According to r²SCAN, Pd$_3$B in Pnma, no. 62 has a phonon cutoff frequency of 542 cm-1, a phonon band centre of 208 cm-1, an equivalent Debye temperature for the first phonon frequency moment of 399 K, a maximum phonon gap width Δω$_{max}$ of 93 cm-1, a zero-point energy correction of 38.7 meV per atom and a specific heat at constant volume at 298 K of 0.272 J g⁻¹ K⁻¹.
At the r²SCAN level, trilithium heptaphosphide (Li$_3$P$_7$) in P2$_1$2$_1$2$_1$, no. 19 shows a phonon cutoff frequency of 485 cm-1, a highest LO phonon frequency at Γ of 485 cm-1, a phonon band centre of 278 cm-1, an equivalent Debye temperature for the first phonon frequency moment of 532 K, a maximum phonon gap width Δω$_{max}$ of 44 cm-1 and a zero-point energy correction of 51.6 meV per atom.
According to r²SCAN+rVV10, BaGeSiS$_4$ in P2$_1$/m, no. 11 has a phonon cutoff frequency of 580 cm-1, a highest LO phonon frequency at Γ of 579 cm-1, a phonon band centre of 224 cm-1, an equivalent Debye temperature for the first phonon frequency moment of 429 K, a maximum phonon gap width Δω$_{max}$ of 70 cm-1 and a zero-point energy correction of 41.6 meV per atom.
According to r²SCAN, AgGaSiS$_4$ in I$\bar{4}$, no. 82 has a phonon cutoff frequency of 553 cm-1, a highest LO phonon frequency at Γ of 553 cm-1, a phonon band centre of 242 cm-1, an equivalent Debye temperature for the first phonon frequency moment of 465 K, a maximum phonon gap width Δω$_{max}$ of 52 cm-1 and a zero-point energy correction of 45.1 meV per atom.
At the r²SCAN level, LiGaCl4 in P21/c shows a phonon cutoff frequency of 417 cm-1, a highest LO phonon frequency at Γ of 417 cm-1, a phonon band centre of 180 cm-1, an equivalent Debye temperature for the first phonon frequency moment of 345 K, a maximum phonon gap width Δω$_{max}$ of 42 cm-1 and a zero-point energy correction of 33.5 meV per atom.
According to r²SCAN, In$_3$GaO$_6$ in R$\bar{3}$, no. 148 has a phonon cutoff frequency of 677 cm-1, a phonon band centre of 339 cm-1, an equivalent Debye temperature for the first phonon frequency moment of 651 K, a maximum phonon gap width Δω$_{max}$ of 10 cm-1, a zero-point energy correction of 63.1 meV per atom and a specific heat at constant volume at 298 K of 0.383 J g⁻¹ K⁻¹.
According to r²SCAN, Li$_6$Sr$_3$Ta$_2$O$_{11}$ in Pmma, no. 51 has a phonon cutoff frequency of 832 cm-1, a highest LO phonon frequency at Γ of 825 cm-1, a phonon band centre of 353 cm-1, an equivalent Debye temperature for the first phonon frequency moment of 677 K, a maximum phonon gap width Δω$_{max}$ of 41 cm-1 and a zero-point energy correction of 65.6 meV per atom.
At the r²SCAN level, Sr$_2$H$_3$I in P$\bar{3}$m1, no. 164 shows a phonon cutoff frequency of 1024 cm-1, a highest LO phonon frequency at Γ of 1024 cm-1, a phonon band centre of 442 cm-1, an equivalent Debye temperature for the first phonon frequency moment of 848 K, a maximum phonon gap width Δω$_{max}$ of 284 cm-1 and a zero-point energy correction of 82.2 meV per atom.
At the r²SCAN+rVV10 level, BaGdCl$_5$ in C2/c, no. 15 shows a phonon cutoff frequency of 286 cm-1, a highest LO phonon frequency at Γ of 284 cm-1, a phonon band centre of 147 cm-1, an equivalent Debye temperature for the first phonon frequency moment of 282 K, a maximum phonon gap width Δω$_{max}$ of 0 cm-1 and a zero-point energy correction of 27.3 meV per atom.
According to r²SCAN, ScIr$_3$B$_4$ in P6$_3$/m, no. 176 has a phonon cutoff frequency of 1012 cm-1, a phonon band centre of 348 cm-1, an equivalent Debye temperature for the first phonon frequency moment of 667 K, a maximum phonon gap width Δω$_{max}$ of 0 cm-1, a zero-point energy correction of 64.7 meV per atom and a specific heat at constant volume at 298 K of 0.231 J g⁻¹ K⁻¹.
At the r²SCAN level, PrSc3(BO3)4 in C2/c shows a phonon cutoff frequency of 1427 cm-1, a highest LO phonon frequency at Γ of 1427 cm-1, a phonon band centre of 524 cm-1, an equivalent Debye temperature for the first phonon frequency moment of 1004 K, a maximum phonon gap width Δω$_{max}$ of 218 cm-1 and a zero-point energy correction of 97.4 meV per atom.
At the r²SCAN+U level, olivine iron phosphate in Pnma, no. 62 shows a phonon cutoff frequency of 1232 cm-1, a highest LO phonon frequency at Γ of 1232 cm-1, a phonon band centre of 492 cm-1, an equivalent Debye temperature for the first phonon frequency moment of 945 K, a maximum phonon gap width Δω$_{max}$ of 217 cm-1 and a zero-point energy correction of 91.6 meV per atom.
At the r²SCAN level, L11 PtCu in R$\bar{3}$m, no. 166 shows a phonon cutoff frequency of 240 cm-1, a phonon band centre of 141 cm-1, an equivalent Debye temperature for the first phonon frequency moment of 271 K, a maximum phonon gap width Δω$_{max}$ of 17 cm-1, a zero-point energy correction of 26.3 meV per atom and a specific heat at constant volume at 298 K of 0.185 J g⁻¹ K⁻¹. As measured, it has a Debye temperature of 314 K (from the low-temperature heat capacity, on a sample with 50.44 at.% Pt).
According to r²SCAN, Sc$_2$O$_2$(SeO$_3$) in P2$_1$/c, no. 14 has a phonon cutoff frequency of 910 cm-1, a highest LO phonon frequency at Γ of 910 cm-1, a phonon band centre of 374 cm-1, an equivalent Debye temperature for the first phonon frequency moment of 718 K, a maximum phonon gap width Δω$_{max}$ of 53 cm-1 and a zero-point energy correction of 69.6 meV per atom.
According to r²SCAN, CuCo$_4$AlSe$_8$ in F$\bar{4}$3m, no. 216 has a phonon cutoff frequency of 358 cm-1, a highest LO phonon frequency at Γ of 358 cm-1, a phonon band centre of 203 cm-1, an equivalent Debye temperature for the first phonon frequency moment of 390 K, a maximum phonon gap width Δω$_{max}$ of 46 cm-1 and a zero-point energy correction of 37.8 meV per atom.
At the r²SCAN level, SrBi$_3$CuS$_6$ in Pmc2$_1$, no. 26 shows a phonon cutoff frequency of 300 cm-1, a highest LO phonon frequency at Γ of 300 cm-1, a phonon band centre of 153 cm-1, an equivalent Debye temperature for the first phonon frequency moment of 294 K, a maximum phonon gap width Δω$_{max}$ of 0 cm-1 and a zero-point energy correction of 28.5 meV per atom.
According to r²SCAN, PdSnF6 in P-31c has a phonon cutoff frequency of 618 cm-1, a phonon band centre of 275 cm-1, an equivalent Debye temperature for the first phonon frequency moment of 527 K, a maximum phonon gap width Δω$_{max}$ of 114 cm-1, a zero-point energy correction of 51.1 meV per atom and a specific heat at constant volume at 298 K of 0.494 J g⁻¹ K⁻¹.
At the r²SCAN level, Al$_2$GeSe in I$\bar{4}$2d, no. 122 shows a phonon cutoff frequency of 414 cm-1, a highest LO phonon frequency at Γ of 414 cm-1, a phonon band centre of 218 cm-1, an equivalent Debye temperature for the first phonon frequency moment of 418 K, a maximum phonon gap width Δω$_{max}$ of 42 cm-1 and a zero-point energy correction of 40.5 meV per atom.
At the r²SCAN level, La$_2$MnCuAs$_2$O$_2$ in P$\bar{4}$m2, no. 115 shows a phonon cutoff frequency of 514 cm-1, a phonon band centre of 196 cm-1, an equivalent Debye temperature for the first phonon frequency moment of 377 K, a maximum phonon gap width Δω$_{max}$ of 20 cm-1, a zero-point energy correction of 36.5 meV per atom and a specific heat at constant volume at 298 K of 0.314 J g⁻¹ K⁻¹.
According to r²SCAN, Hf$_3$Zn$_3$C in Fd$\bar{3}$m, no. 227 has a phonon cutoff frequency of 595 cm-1, a phonon band centre of 198 cm-1, an equivalent Debye temperature for the first phonon frequency moment of 379 K, a maximum phonon gap width Δω$_{max}$ of 279 cm-1, a zero-point energy correction of 36.8 meV per atom and a specific heat at constant volume at 298 K of 0.213 J g⁻¹ K⁻¹.
At the r²SCAN level, YIrO$_4$ in P2$_1$/c, no. 14 (remark: has imaginary modes; may be too low, without LO-TO splitting) shows a phonon cutoff frequency of 723 cm-1.
At the r²SCAN+rVV10 level, HIO3 in P212121 shows a phonon cutoff frequency of 3182 cm-1, a highest LO phonon frequency at Γ of 3182 cm-1, a phonon band centre of 600 cm-1, an equivalent Debye temperature for the first phonon frequency moment of 1151 K, a maximum phonon gap width Δω$_{max}$ of 1915 cm-1 and a zero-point energy correction of 111.6 meV per atom.
At the r²SCAN level, copper aluminate (CuAl$_2$O$_4$) in Cm, no. 8 (remark: may be too low, without LO-TO splitting) shows a phonon cutoff frequency of 770 cm-1.
According to r²SCAN, anti-Ruddlesden-Popper Na$_4$OI$_2$ has a phonon cutoff frequency of 424 cm-1, a highest LO phonon frequency at Γ of 424 cm-1, a phonon band centre of 156 cm-1, an equivalent Debye temperature for the first phonon frequency moment of 300 K, a maximum phonon gap width Δω$_{max}$ of 29 cm-1 and a zero-point energy correction of 29.1 meV per atom.